DFT results

beta1-NiZn (space group P4/mmm) by PBEsol → volume 11.5 Å³ per atom; vs experiment: volume 12.19 Å³/atom (diffraction)
Si₃Sn₅ (space group P3m1), biaxially strained by -0.75% in the (0001) plane by MACE-MPA-0 (machine-learned potential) → volume 29.1 Å³ per atom
maldonite (Au₂Bi) by PBE → volume 22.0 Å³ per atom; vs experiment: volume 20.87 Å³/atom (diffraction)
CGe₂Hf₂Sn (space group P3m1) by rev-vdW-DF2 → volume 21.4 Å³ per atom
B₂C₃O₃Zn₆ (space group Pmm2), under an applied pressure of 9 GPa by PBE → volume 10.5 Å³ per atom
Cd₃MgS₄ (space group R3m), +2.4% [0001] uniaxial strain by PBEsol → volume 24.4 Å³ per atom
Al2GaP3 (space group Imm2) by PBE → volume 21.1 Å³ per atom
NiAs-type NiTe (space group P63/mmc), +0.5% biaxial strain in the (0001) plane by MACE-MPA-0 (machine-learned potential) → volume 18.8 Å³ per atom; vs experiment: unstrained NiTe (P63/mmc): volume 18.15 Å³/atom (diffraction)